Sb₂ScAlO₆ in R3m, #160, +2.25% shear deformation between [1-100] and [0001] by r2SCAN -> static dielectric constant 13
Ti₂N₂O in Cmc2₁, #36 by r2SCAN -> static dielectric constant 11
Na₂Ga₂S₃Se in C2, #5 by PBEsol -> static dielectric constant 9
Na₂SnTeO₆ in R3, #146 by r2SCAN -> static dielectric constant 7
YSc2AlN4 in Pm by PBEsol -> static dielectric constant 16
K₂CsI₂Br in Immm, #71 by PBEsol -> static dielectric constant 6
orthorhombic-II hafnium oxide, +1.2% (001) biaxial strain by r2SCAN -> static dielectric constant 29 [expt.: unstrained HfO2 (phase not stated): static permittivity 25 (bulk value)]
TlMgYCl₆ in P312, #149 by PBEsol -> static dielectric constant 9
Li₃TaSe₂Te₂ in Cmm2, #35, +1.5% strain along the [010] axis, no transverse cell relaxation by r2SCAN -> static dielectric constant 4
Hf₃TiO₈ in C2/m, #12, -2.4% (001) biaxial strain by r2SCAN+D3(BJ) -> static dielectric constant 47
In₂SbGaAlAs₅ in Cm, #8 by r2SCAN (remark: doubtful) -> static dielectric constant 19
ZnAlPO in Pca2₁, #29 by PBEsol -> static dielectric constant 13
SrAgO2 in C2/m, +1.2% uniaxial strain along [001] by r2SCAN+D3(BJ) (remark: doubtful) -> static dielectric constant 18
Mg2BiSbO6 in R-3 by PBEsol -> static dielectric constant 23
Cd₄S₃Se in Pmm2, #25 by r2SCAN -> static dielectric constant 9
Rb₂HOBr in P2₁/m, #11, +1% strain along the [001] axis, no transverse cell relaxation by PBEsol -> static dielectric constant 7
CaLaAsTe in R3m, #160 by r2SCAN+D3(BJ) -> static dielectric constant 17
CsKCa₂Sb₂ in P4mm, #99 by LDA -> static dielectric constant 13
Mg₂PN₃ in Cmc2₁, #36, +2% (100) biaxial strain by r2SCAN+D4 -> static dielectric constant 9
HfSiO₄ (hafnium silicate) in I4₁/a, #88, fixed TiSiO₄ cell by r2SCAN -> static dielectric constant 13 [expt.: unstrained HfSiO4 (I41/amd): static permittivity 9.71 (powder, LCR meter at 1 MHz)]
NaAgLiRhH₆ in F-43m, #216 by PBEsol -> static dielectric constant 14
Na₄H₂O₂BrCl in Pm, #6 by PBEsol -> static dielectric constant 7
TlInTi2O7 in C2 by r2SCAN -> static dielectric constant 16
CdS (cadmium sulfide) in P4₂/mnm, #136 by PBEsol (remark: doubtful) -> static dielectric constant 9 [expt.: CdS (P63mc): static permittivity 8.9 (300 K)]